First-principles data

LDA run on orthorhombic ZrAsP [Pnma, no. 62] finished: density = 6.43 g/cc, electronic DOS g(E_F) = 0.15 per eV per atom
r²SCAN+D4 run on monoclinic BOCl [P2_1/c, no. 14] finished: magnetic moment = 0.00 μB per atom
r²SCAN+rVV10 run on orthorhombic UO2Br2 [Pmna, no. 53], (0 1 0) slab finished: ionization potential (semilocal DFT) = 7.81 eV, electron affinity E_ea calculated with a semilocal XC functional = 5.86 eV
r²SCAN+rVV10 run on rhombohedral LiTlO2 [R-3m, no. 166] finished: volume = 14.8 Å³ per atom
r²SCAN run on tetragonal LiUN2 [I4_1/amd, no. 141] finished: maximum on-site magnetic moment = 0.95 Bohr magnetons, J_s = 0.00 T, energy by which FM order is favored over the best competing order = -34 meV per magnetic atom
HSE06 run on monoclinic BiHgO2Cl [P2_1/m, no. 11] finished: calculated minimum direct energy gap = 3.26 eV
r²SCAN run on tetragonal LaNiSb2 [P4/nmm, no. 129] finished: magnetic moment = 0.00 μB per atom
HSE (33% exact exchange) defect energies with mass action run on CuGaS2–CuAlS2 mixed crystal with 40% CuAlS2 and Zn impurities at a density of 10^16 cm⁻³ (growth conditions: 950 °C, anion share 1, copper share 1) finished: log₁₀ of the concentration of compensating charges in cm⁻³ = 17.33, solute supersaturation Δμ = -1.12 eV
r²SCAN run on orthorhombic TbNiAl4 [Cmcm, no. 63] (remark: 4f moments left out) finished: magnetic moment = 0.00 μB per atom
HSE (33% exact exchange) defect energies in mass action run on GaP doped to 10^17.75 cm⁻³ with carbon and heat-treated at 500 °C following growth at 1000 °C in 10^−2 bar of hydrogen with the anion chemical potential a fraction 0 of the way from the anion-poor to the anion-rich limit finished: log10 hole carrier concentration (cm-3) = 17.68, log₁₀ of the concentration of compensating charges in cm⁻³ = 15.1, solute supersaturation Δμ = 0.759 eV
an optimally tuned hybrid with spin-orbit coupling run on tetragonal BaSr4O5 [I4/m, no. 87] finished: calculated E_g = 4.91 eV
r²SCAN+rVV10 run on LiPtInPb [F-43m] finished: density = 11.46 g/cc, formation energy with respect to competing phases = 124 meV per atom, cohesive energy = 3.73 eV/atom, electronic DOS g(E_F) = 0.28 per eV per atom
r²SCAN run on MgBH2F2(BF4) [P1] finished: magnetic moment = 0.00 μB per atom
an estimate of Eu²⁺'s light (r²SCAN+U ΔSCF and a learned potential's force constants, scaled to measurement) run on orthorhombic BaCaSiS4 [Pnma, no. 62] finished: predicted 5d → 4f emission energy E_em of Eu²⁺ = 2.43 eV
r²SCAN+rVV10 run on BiCl3 [Pnma] finished: hole self-trapping energy = 0.83 eV, depth of the hole polaron level = 2.53 eV
r²SCAN run on tetragonal LaNbO4 [I4_1/amd, no. 141] finished: magnetic moment = 0.00 μB per atom
r²SCAN run on orthorhombic ThRhAs [Pnma, no. 62] finished: E_form = -1.31 eV/atom
r²SCAN run on cubic BN doped with beryllium to a concentration of 10^19.1 cm⁻³ and annealed at 700 °C after growth at 1700 °C, anion share 1 and a hydrogen pressure of 10^−1 bar (remark: hydrogen from H2 or its compound with the anion, whichever gives it the lower chemical potential) finished: log10 hole carrier concentration (cm-3) = 18.45, acceptor level E_A = 0.174 eV, log10 concentration at the solubility limit (at./cm³) = 19.79, solute supersaturation Δμ = -0.548 eV
r²SCAN+rVV10 run on monoclinic PbMgI4 [P2/m, no. 10], (1 0 0) slab finished: E_vac − E_VBM = 6.29 eV
HSE (25% exact exchange in Si, 33% in Ge) defect energies in mass action run on gallium-doped germanium grown at 550 °C with a dopant concentration of 10^20.35 cm⁻³ finished: log10 hole carrier concentration (cm-3) = 20.35
r²SCAN+rVV10 run on cubic PdPb2 [Fm-3m, no. 225] finished: density = 11.49 g/cc, formation energy with respect to competing phases = 35 meV per atom, cohesive energy = 3.74 eV/atom, electronic DOS g(E_F) = 0.45 per eV per atom
r²SCAN run on tetragonal BaY2NiO5 [P4/mbm, no. 127] finished: E_form = -3.07 eV/atom
r²SCAN+rVV10 run on trigonal K2BaO2 [P-3m1, no. 164], (0001) slab finished: E_vac − E_VBM = 1.53 eV
DD-r²SCANH with spin-orbit coupling run on orthorhombic SrAl2O4 [Pnma, no. 62] finished: calculated E_g = 7.83 eV [observed: SrAl2O4 (P21): optical gap 6.5 eV (onset of fundamental absorption in VUV spectra)]
r²SCAN run on orthorhombic MgF2 [Pnma, no. 62] finished: density = 2.97 g/cc, formation energy with respect to competing phases = 60 meV per atom, cohesive energy = 4.93 eV/atom [observed: MgF2 (P42/mnm): cohesive energy 4.91 eV per atom (heats of formation); MgF2 (sellaite, P42/mnm): density 3.18 g/cm³]
r²SCAN+rVV10 run on rhombohedral Ba3NiIr [R3m, no. 160] finished: volume = 38.7 Å³ per atom
r²SCAN run on rhombohedral Zr2CuSbP2 [R3m, no. 160] finished: E_form = -0.93 eV/atom
r²SCAN+rVV10 run on hexagonal KNaPo2 [P6_3/mmc, no. 194] finished: density = 5.04 g/cc, formation energy with respect to competing phases = 92 meV per atom, cohesive energy = 2.47 eV/atom
r²SCAN run on tetragonal BaIrGa [P4/nmm, no. 129] finished: calculated E_g = 0.00 eV
r²SCAN run on Mg(BF4)2 [R-3] finished: density = 2.41 g/cc, formation energy with respect to competing phases = 7 meV per atom, cohesive energy = 5.20 eV/atom
r²SCAN run on monoclinic RbKSnO3 [C2/c, no. 15] finished: E_form = -1.77 eV/atom
r²SCAN run on Ba2Pt2BBr2 [I4/mmm] finished: density = 7.58 g/cc, formation energy with respect to competing phases = 65 meV per atom, cohesive energy = 4.92 eV/atom, electronic DOS g(E_F) = 0.35 per eV per atom